First-principles data

When monoclinic Nb2 O8 Sc1 Tb1 (P2, No. 3) is calculated with GGA-PBEsol, the mass density is 6.18 g cm⁻³. When trigonal C1 F2 Hf1 Ti1 (P3m1, No. 156) is calculated with the learned potential PET-MAD (at r²SCAN+rVV10's structures), the MLIP formation energy is -2.413 eV per atom, the MLIP energy relative to the mixture or to the other trial is 80 meV/atom and the P_MLIP (DFT cell) is 2.1 GPa. We ran HSE on hexagonal Al1 I1 Te1 (P6₃mc, No. 186) and found that its calculated lowest direct bandgap is 2.75 eV. We ran r²SCAN on rhombohedral C1 Sb1 Th2 (R3̄m, No. 166) and found that its integrated solar absorptance A_sol of an optically flat surface is 54 %, its localised surface plasmon Q factor (−ε_1/ε_2) for 633 nm light is 0.06, its 633 nm reflectivity is 50 % and its luminous transmittance in daylight (10 nm film) is 42 %. When rhombohedral silver tantalate (AgTaO₃) (R3̄c, No. 167) is calculated with r²SCAN, the CBM effective mass is 0.51 m_e. We ran r²SCAN on CsZnNbTe4 (I-4) (remark: without LO-TO splitting) and found that its highest phonon wavenumber at q = 0 (without LO–TO splitting) is 269 cm⁻¹. When rhombohedral I1 Nb1 Te1 (R3m, No. 160) is calculated with r²SCAN+rVV10, the atomic volume is 28 Å^3/atom. When cubic F6 Rb3 Tl1 (Fm3̄m, No. 225) is calculated with r²SCAN (remark: without LO-TO splitting), the highest phonon wavenumber at q = 0 (without LO–TO splitting) is 493 cm⁻¹. We ran GGA-PBEsol on cubic As1 Ni1 Zn1 (F4̄3m, No. 216) and found that its electrical resistivity at 300 K is 13 micro-ohm cm. When monoclinic Al1 Na2 O4 Rh1 (C2/m, No. 12) is calculated with r²SCAN+rVV10, the formation enthalpy is -2.1 eV per atom. We ran r²SCAN on monoclinic Cu3 Li2 N2 Na1 (C2, No. 5) and found that its atomic volume is 14 Å^3/atom. When cubic zirconium oxide sulfide (ZrOS) (P2₁3, No. 198) is calculated with the Bethe-Salpeter equation (on r²SCAN's bands), the S_1 exciton binding energy (BSE) is 0.324 eV, the first bright exciton energy above S_1 is 0.000 meV and the ΔE_ST is 66.5 meV. We ran r²SCAN on triclinic Na4 O5 Te1 (P1̄, No. 2) (remark: without LO-TO splitting) and found that its highest phonon wavenumber at q = 0 (without LO–TO splitting) is 685 cm⁻¹. We ran r²SCAN+rVV10 on orthorhombic dilithium tetrafluoroberyllate (Li₂BeF₄) (Cmcm, No. 63) and found that its formation enthalpy is -3.3 eV per atom. Experimentally, Li2BeF4 (R-3) has a formation enthalpy of -2273 kJ/mol (298 K, Kubaschewski's thermochemical tables). When rhombohedral ordered Cs₀.₅K₀.₅TaS₃ (R3m, No. 160) is calculated with r²SCAN, the atomic volume is 24 Å^3/atom. We ran r²SCAN on triclinic As1 Cu1 O4 Pb1 (P1̄, No. 2) and found that its net spin moment is 0.0 μ_B/atom.